Mn4FeAl2O (P-3m1) by SevenNet-l3i5 (machine-learned potential) (remark: doubtful: it relaxed to a cell whose proportions differ from the given one's by over 8%) → C44 73.01 GPa, ν (Hill average) 0.300, polycrystalline longitudinal sound velocity 6.803 km/s, transverse acoustic velocity vT in polycrystalline form 3.633 km/s, elastic-constant Debye temperature TD 511.2 K
β-CrPO4 (Cmcm), AFM stacking of FM (010) layers by optB88-vdW (remark: doubtful: it includes the strain energy of another functional's geometry) → energy referenced to the state obtained from a ferromagnetic (FM) initial guess -10.12 meV per Cr atom
rock-salt YS by DFT-r2SCAN → near-Fermi-level density of states (DOS, window half-width ≈ 0.2 eV) 0.436 states/eV per atom, average vF 9.145 10⁵ m/s
LaSF (P63/mmc) by HSE12 → calculated min. direct gap 3.147 eV [measured: LaSF (tetragonal, PbFCl type, P4/nmm): optical gap 3.0 eV (diffuse reflectance)]
Ca3VN3 (Cmcm) by DFT-PBEsol → volume per atom 15.5 Å³/atom [measured: volume 16.04 Å³/atom (diffraction)]
Nb3Co8Pt (P3m1) by MGGAC → magnetic moment per atom 1.19 μB per atom
BeHgSi2As4 (I-4) by DFT-PBEsol → E_f -0.07 eV per atom
MoSnO2 (P3m1) by MS-B86bl → R(589 nm) 82.66 %, refractive index at 589 nm 0.888, extinction coefficient at 589 nm 4.113, refractive index at 193 nm 2.050, extinction coefficient at 193 nm 1.167
Ta5Ga6 (Cmmm), at 20 gigapascals by DFT-r2SCAN → volume per atom 14.7 Å³/atom
Ag3Sn2Sb (P4/mmm) by vdW-DF2 (remark: doubtful) → R(589 nm) 74.99 %, refractive index at 589 nm 1.533, extinction coefficient at 589 nm 4.255
SmAuO3 (Pm-3m) by PBEsol+SOC (remark: doubtful) → near-Fermi-level density of states (DOS, window half-width ≈ 0.2 eV) 1.793 states/eV per atom
Zn6Te5Se (C2/m) by DFT (LDA) → E_f -0.20 eV per atom
Y5Ga4 (C2/m) by DFT-HSE06 (remark: doubtful: it includes the strain energy of another functional's geometry) → E_f -0.69 eV per atom
Pt3Ni3GeSi2 (I-4m2) by MS0 → near-Fermi-level density of states (DOS, window half-width ≈ 0.2 eV) 0.317 states/eV per atom
ordered ZrIrSi0.75Ge0.25 (Pm), uniaxial strain ε = -1.5% along [100] by MACE-MPA-0 (machine-learned potential) → strain energy 2.329 meV per atom, uniaxial stress (tension positive) -3.011 GPa
FeSi (P6/mmm) by MS2 → near-Fermi-level density of states (DOS, window half-width ≈ 0.2 eV) 0.533 states/eV per atom, spin polarisation near the Fermi level -43.12 %, maximum local spin moment 1.393 μB